Computed values

According to GGA-PBE, the (11-20) face of wurtzite HgS (8.3 Å thick layer) has a computed E_gap of 1.01 eV. When bulk HgS (P3221) is measured, the band gap is 2.0 eV. At the MACE-MPA-0 (machine-learned potential) level, Cr3Ag2Se6Te (space group P-62m) shows a frequency of the highest optical mode at Γ in the computed cell of 302.5 cm^-1.